* BaB2Se6 (space group Cmce): r2SCAN+rVV10 mean atomic volume 24.8 Å^3/atom; vs lab value: volume = 24.85 Å³/atom (diffraction)
* Ba2Al (space group C2/m): r2SCAN+rVV10 net magnetic moment μ 0.23 Bohr magnetons per atom
* ordered In1.5Al0.5O3 (space group R3): r2SCAN modulus of rigidity (G) 83 GPa, E 217 GPa
* Ca5Ga2As6 (space group Pbam): r2SCAN theoretical VBM–CBM gap 0.38 eV
* beta-BiFeO3 (space group Pnma): r2SCAN+U modulus of rigidity (G) 76 GPa, E 200 GPa
* Hf5Si3 (space group P63/mcm): PBEsol E_form -0.81 eV per atom; vs lab value: formation enthalpy = -0.7236 eV/atom (298 K)
* wurtzite MgTe (space group P63mc): HSEsol mean atomic volume 33.1 Å^3/atom; vs lab value: volume = 32.42 Å³/atom (diffraction)
* InSiS3 (space group P-31m), (0001) surface: r2SCAN+rVV10 specific surface energy 0.13 J m⁻²
* LaBiO4 (space group C2/c): HSE06 E_form -1.97 eV per atom
* BaSrMgWO6 (space group F-43m): the Bethe-Salpeter equation for an X-ray absorption spectrum (on r2SCAN's bands) O K-edge XANES first-peak cross section (BSE) 1.79 Mb
* Ba2InGaO5 (space group Imma): Boltzmann equation in r2SCAN r2SCAN BTE coherent share of κ_lat at 300 K 26.05 %, ratio of largest to smallest principal lattice thermal conductivity at 300 K from the phonon Boltzmann equation at the r²SCAN level 1.88, smallest principal value of the lattice thermal conductivity tensor at 300 K from the Boltzmann transport equation with r²SCAN 1.29 W/m-K, mean relative phonon linewidth at 300 K (BTE, r2SCAN) 5.70 %, avg. lattice thermal conductivity (LTC) at 300 K with the r2SCAN meta-GGA 1.74 W/m-K
* WMo2 (space group Fmmm): r2SCAN ratio of the second-largest to the largest principal plasma energy 0.99, α_sol (flat surface) 35 %, T_vis (daylight, 200 nm thick film) 0.00 %, quasi-static Q_LSPR (−ε_1/ε_2) at 555 nm 0.00, spectral reflectance at 555 nm 58 %, difference in reflectivity between polarization directions at a wavelength of 555 nm 1 points